HfZr3O8 [P-1] / HISS / band gap calculated with HISS: 6.12 eV / theoretical difference between the lowest direct and fundamental band gaps (E_dir − Eg) in HISS: 0.06 eV
KAg₂AsO₄ [I-42m] / HISS / band gap calculated with HISS: 2.65 eV / theoretical difference between the lowest direct and fundamental band gaps (E_dir − Eg) in HISS: 0.99 eV
CaCdO₂ [R-3m] / HISS / band gap calculated with HISS: 4.27 eV / theoretical difference between the lowest direct and fundamental band gaps (E_dir − Eg) in HISS: 0.57 eV [experiment: Cd0.5Ca0.5O (alloy, Fm-3m): optical gap 2.83 eV]
Hg₃BeSe₄ [I-42m] / HISS / band gap calculated with HISS: 1.14 eV / theoretical difference between the lowest direct and fundamental band gaps (E_dir − Eg) in HISS: 0.00 eV
GaAs / HISS / band gap calculated with HISS: 1.73 eV / theoretical difference between the lowest direct and fundamental band gaps (E_dir − Eg) in HISS: 0.00 eV [experiment: band gap 1.4 eV (zincblende)]
ScIn₈(AsF₆)₇F₆ [R-3] / HISS / band gap calculated with HISS: 2.59 eV
LiNbO3-type ZnSnO3 [R3c] / HISS / band gap calculated with HISS: 4.18 eV / theoretical difference between the lowest direct and fundamental band gaps (E_dir − Eg) in HISS: 0.00 eV [experiment: band gap 3.4 eV]
enargite-type Cu₃PS₄ / HISS / band gap calculated with HISS: 2.72 eV / theoretical difference between the lowest direct and fundamental band gaps (E_dir − Eg) in HISS: 0.19 eV
BaCdS2 [Pnma] / HISS / band gap calculated with HISS: 3.26 eV / theoretical difference between the lowest direct and fundamental band gaps (E_dir − Eg) in HISS: 0.00 eV
Li2ZnSiS4 [Pna21] / HISS / band gap calculated with HISS: 5.17 eV / theoretical difference between the lowest direct and fundamental band gaps (E_dir − Eg) in HISS: 0.00 eV [experiment: Li2ZnSiS4 (orthorhombic): band gap 3.9 eV]
Ag₂GaAlO₄ [P-3m1] / HISS / band gap calculated with HISS: 3.21 eV / theoretical difference between the lowest direct and fundamental band gaps (E_dir − Eg) in HISS: 1.46 eV